DFT results

With PBE, we obtain for rhombohedral Zn3Cd2S4Te(11-20) (R3m) (6.1 Å film) a surface energy σ of 0.21 J/m2.
Calculations on an As_Ge center (site 4 of 4) in orthorhombic Sn3Si3C2Ge4 (Pmm2) (25% As) with LAK yield a D(E) averaged from about 0.4 eV below to about 0.4 eV above EF of 0.259 states/eV per atom.
Calculations on Ga substituting for Si in Hf2Zr2Si4Se3S (Cm) (1 in 16) with PET-OMat-S (machine-learned potential) yield a substitution energy E_sub of 0.49 eV.
Calculations on a N_O center (site 1 of 5) in triclinic In2PO5 (P-1) (1 in 20) with PBEsol yield a substitution energy E_sub of 4.36 eV.
With optB88-vdW, we obtain for monoclinic AlGa2In3P6 (Pm) (remark: doubtful: it includes the strain energy of another functional's geometry) an enthalpy of mixing ΔH_mix from the Pm end members Ga5AlP6 and In5AlP6 of 14.51 meV per atom.
Calculations on rhombohedral zinc silicon nitride(11-20) (R3m) (6.1 Å film) with HSE06@PBE yield a theoretical Eg^dir of 2.742 eV.
Calculations on Hf2CN (R-3m) with PBE yield a D(E) averaged from about 0.2 eV below to about 0.2 eV above EF of 0.216 states/eV per atom and an average electron speed at the Fermi level of 9.312 10⁵ m/s.
With HSE06+D3(BJ), we obtain for 2H-tin disulfide (P-3m1) a theoretical largest spacing between adjacent energy levels near the Fermi level of 2.310 eV and a theoretical HOMO-LUMO gap of 2.310 eV. In experiments on it, the band gap is 2.48 eV (2H polytype, hexagonal layered, single crystal, 0 K, FTIR optical absorption).
With revPBE, we obtain for orthorhombic titanium orthosilicate(010) (Cmmm) (12.7 Å film) an ionisation energy of 7.50 eV.
With PBE, we obtain for B1 barium sulfide a theoretical Eg^dir of 2.348 eV. As measured, it has a smallest direct gap of 3.94 eV (NaCl type, single crystal, 2 K, direct gap at X point).
Calculations on cubic CsSbO3 (Pm-3m) with PBEsol yield a compression modulus of 128 GPa.
With PBE, we obtain for hexagonal VTaN2 (P-6m2) (remark: doubtful) a D(E) averaged from about 0.2 eV below to about 0.2 eV above EF of 0.086 states/eV per atom.
Calculations on cubic potassium hexafluorosilicate with SevenNet-l3i5 (machine-learned potential) yield a formation energy of -3.19 eV per atom. Experiment gives it a formation enthalpy of -2956 kJ/mol (298 K).
With r2SCAN, we obtain for monoclinic Ti2ZrHfGe2Si6 (C2) a volume of 15.6 A^3/atom.
With LAK, we obtain for a sheet of rhombohedral CrCl3 (R-3) (2 layers) a largest local spin magnetic moment μ_spin of 2.946 μB.
With PBEsol, we obtain for orthorhombic NbTa2Si6 (C222) (remark: doubtful: it includes the strain energy of another functional's geometry) an enthalpy of mixing ΔH_mix from the P6222 end members TaSi2 and NbSi2 of -1.216 meV per atom.
With PBEsol, we obtain for a Ge_As center (site 2 of 5) in trigonal Al6As5Sb (P3m1) (20% Ge) (remark: doubtful) a total spin magnetic moment of the cell of 0.125 μB and a largest local spin magnetic moment μ_spin of 0.041 μB.
Calculations on orthorhombic Au3In2CuNi6 (Pmm2) with r2SCAN (remark: doubtful: it includes the strain energy of another functional's geometry) yield a formation energy of 0.06 eV per atom.
Calculations on a neutral V_C center in triclinic NbTa2CN2 (P1) (36-atom cell, from the pure elements) with PBE yield an E_f of 1.04 eV.
Calculations on hexagonal Ga3NO3(0001) (P63/m) (6.2 Å film) with PBEsol yield an ionisation energy of 6.32 eV.
Calculations on a Se_Te center (site 3 of 3) in monoclinic Au2PTe3I2 (Pm) (under -1% of biaxial strain in the (001) plane (on the ordered crystal's own axes), 16.7% Se) with PBE (remark: doubtful) yield a D(E) averaged from about 0.4 eV below to about 0.4 eV above EF of 0.363 states/eV per atom.
With WC, we obtain for monoclinic ZnCd3SSe3(010) (Cm) (10.4 Å film) a theoretical VBM–CBM gap of 1.72 eV.
With PBEsol, we obtain for cinnabar mercury telluride(10-10) (9.1 Å film) a surface energy σ of 0.44 J/m2.
With r2SCAN, we obtain for orthorhombic PtNi5Si3 (Amm2) a D(E) averaged from about 0.4 eV below to about 0.4 eV above EF of 0.283 states/eV per atom.
With SevenNet-0+D3(BJ) (machine-learned potential), we obtain for a Cl_S center (site 3 of 5) in trigonal ordered CdS0.625Se0.375 (P3m1) (1 in 15) a substitution energy E_sub of -0.45 eV.
With PBE, we obtain for the (100) surface of LiInO2 (I41/amd) (10.8 Å film) (remark: doubtful: it includes the strain energy of another functional's geometry) a surface energy σ of 0.62 J/m2.
With PBE, we obtain for orthorhombic VHfO4 (Pmc21) a theoretical VBM–CBM gap of 0.00 eV.
With PBEsol, we obtain for monoclinic aluminum tantalate (P2/c) an a-axis length of 4.528 Å, a b of 5.453 Å and a unit-cell edge length c of 4.883 Å.
With LDA, we obtain for the (001) surface of anatase-type ZrO2 (I41/amd) (5.4 Å film) an ionisation energy of 6.22 eV.
With optB88-vdW, we obtain for orthorhombic ordered Sr0.5Ca0.5H2(100) (Pmn21) (3.7 Å film) an E_vac − E_CBM of 1.60 eV.
With r2SCAN, we obtain for the (11-20) surface of RuPt (P-6m2) (9.6 Å film) a mean nearest-neighbor separation of 2.599 Å, a film thickness measured between the outermost atomic centers of 8.133 Å and a shortest interatomic distance d_min of 2.483 Å.
Calculations on cubic LiNaSe(110) (F-43m) (4.6 Å film) with LDA (remark: doubtful: the cells may differ in a second way, such as a distortion that only some of them made, so their differences needn't come from the stated change) yield an ionisation energy of 4.33 eV.